Calculated properties

Q: What does PBEsol+D3 give for monoclinic TeSe₅ in #5 (remark: doubtful: it includes the strain energy of another functional's geometry)?
A: The E_f is 0.01 eV per atom.

Q: What does PBE0 give for rhombohedral Pb₂ZrTiO₆ in #160?
A: The calculated energy gap is 4.82 eV.

When ZrO2 (baddeleyite, P21/c) is measured, the formation enthalpy is -1100.6 kJ/mol.
Q: What does PBE give for rutile-type ZrO₂?
A: The E_f is -3.41 eV per atom.

Task: estimate the GLLB-SC result for trigonal ordered CdS₀.₅Se₀.₅ in #156.
Answer: effective mass of electrons 0.13 m0

Q: What does LDA give for Hf6C5 in C2/m?
A: The E_f is -1.00 eV per atom.

Q: What does PBEsol give for a 2D sheet of NbSe₂ (remark: without LO-TO splitting)?
A: The ω_max(Γ) is 290 cm-1.

Q: What does PBE give for Zr4WSi5 in R-3m (at 6 GPa)?
A: The density of states within about 0.2 eV of the Fermi energy is 0.365 states/eV per atom.

Task: estimate the rigid-ion Morse (force field) result for tetragonal Ba₃ZrTi₂O₉ in #99 (uniaxially strained by +1.2% along [100]) (remark: doubtful).
Answer: E_strain 1.315 meV per atom and uniaxial stress σ (positive in tension) 2.535 GPa

Q: What does HSE06 give for a 2D sheet of PbCl₂ (in-plane strain: +1.5%, biaxial)?
A: The IP is 7.88 eV.

As measured, unstrained VAu4 (I4/m) has an ordered moment of 1 μB (for V, pulsed-field magnetization).
Task: estimate the PBE result for VAu4 in I4/m (+2.4% biaxial strain in the (110) plane, other dimensions held).
Answer: density of states within about 0.2 eV of the Fermi energy 0.973 states/eV per atom, spin polarisation in the vicinity of the Fermi level 63.80 %, largest on-site spin moment 2.032 Bohr magnetons and mean biaxial stress (tension positive) 6.082 GPa

Q: What does LDA+U give for YbZrWO6 in P4mm?
A: The cell volume per atom is 13.2 Å³ per atom.

Q: What does PBEsol0 give for trigonal ordered Cd₀.₅Zn₀.₅O in #156 (under biaxial strain of -1.5% in the (0001) plane, other dimensions fixed)?
A: The calculated energy gap is 2.07 eV.

Q: What does SCAN give for HfZr2TiO8 in I-4 (+1% biaxial strain in the (001) plane)?
A: The calculated energy gap is 3.77 eV.

As measured, CdTe (zincblende, F-43m) at ambient pressure has a band gap of 1.49 eV (298 K, direct).
Q: What does HSE06@PBE give for sphalerite-type CdTe (at a pressure of 1 GPa)?
A: The calculated energy gap is 1.52 eV.

Task: estimate the LAK result for rhombohedral ordered PbS₀.₅Se₀.₅ in #166 (at a pressure of 4.5 GPa).
Answer: cell volume per atom 27.5 Å³ per atom

Q: What does PBE give for orthorhombic BaNiBi in #62?
A: The cell volume per atom is 26.9 Å³ per atom.

Q: What does WC give for ZnGeS2 in R-3m?
A: The density of states within about 0.2 eV of the Fermi energy is 0.063 states/eV per atom.

Experiment gives SiO2 (P3221) at ambient pressure a volume of 13.03 Å³/atom (diffraction).
Q: What does PET-OMAD-S+D3(BJ) (machine-learned potential) give for SiO2 in I-42d (at 8 GPa)?
A: The cell volume per atom is 11.3 Å³ per atom.

Q: What does MACE-MPA-0 (machine-learned potential) give for tetragonal Ba₂La₂MnO₆ in #139 (uniaxially strained by -1% along [110])?
A: The E_strain is 0.585 meV per atom and the uniaxial stress σ (positive in tension) is -1.065 GPa.

Task: estimate the PBEsol result for monoclinic ScAlB₂N₄ in #6 (uniaxially strained by -1% along [001]).
Answer: lattice constant a 4.447 Å, unit cell dimension b 2.878 Å, unit-cell edge length c 5.301 Å, ρ 3.665 g/cm3, average nearest-neighbor distance 1.646 Å and shortest B–neighbor distance in the first coordination shell 1.511 Å

Task: estimate the PBE result for rhombohedral Mg₂GeSiO₆ in #146 (shear strain of +4.5% between the [112̄0] and [0001] directions).
Answer: E_strain 5.194 meV per atom and tangential stress 3.846 GPa

Q: What does PBEsol give for orthorhombic CdZn₃S₂Te₂ in #38 (Imm2 atomic arrangement)?
A: The ρ is 5.266 g/cm3, the average nearest-neighbor distance is 2.455 Å, the lattice constant a is 4.099 Å, the unit cell dimension b is 8.314 Å and the unit-cell edge length c is 11.62 Å.

Task: estimate the PBEsol result for Ti3VC2N2 in R3m (-1.5% biaxial strain in the (0001) plane).
Answer: ε⊥ (normal to the (0001) plane) 0.972 %

Q: What does PBE give for orthorhombic La₂Ag₃Cu₃Al₄ in #38 (uniaxially strained by -0.8% along [010])?
A: The density of states within about 0.4 eV of the Fermi energy is 0.454 states/eV per atom, the E_strain is 0.338 meV per atom and the uniaxial stress σ (positive in tension) is -0.832 GPa.

Task: estimate the PBEsol result for TiNiSi in F-43m.
Answer: E_f -0.82 eV per atom

Q: What does GW (G0W0 from PBEsol) give for trigonal Al₄Te₂SeS in #156?
A: The calculated energy gap is 1.59 eV.

Q: What does PW91 give for orthorhombic LaPdInGa in #65?
A: The calculated energy gap is 0.00 eV.

Q: What does r2SCAN give for tetragonal Ni₃Ag₃Sn₂ in #99 (at a pressure of 10 GPa)?
A: The cell volume per atom is 14.6 Å³ per atom.

Task: estimate the SevenNet-0 (machine-learned potential) result for AlTaO4 in C2/c (+0.75% biaxial strain in the (001) plane).
Answer: E_strain 0.626 meV per atom and mean biaxial stress (tension positive) 1.364 GPa

Q: What does PET-MAD-S 1.6 (machine-learned potential) give for tetragonal SrZnSi₃ in #107?
A: The bulk modulus B is 66 GPa.

Q: What does r2SCAN give for orthorhombic Y₃BiO₄Se₂ in #38 (+1% equibiaxial strain in (010))?
A: The effective mass of electrons is 0.96 m0.

Task: estimate the PBE result for rhombohedral InBP₂ in #160.
Answer: lattice constant a 3.682 Å, unit-cell edge length c 18.91 Å, ρ 4.210 g/cm3, average nearest-neighbor distance 2.136 Å, shortest P–neighbor distance in the first coordination shell 1.943 Å and first-shell P bond distance (max.) 2.209 Å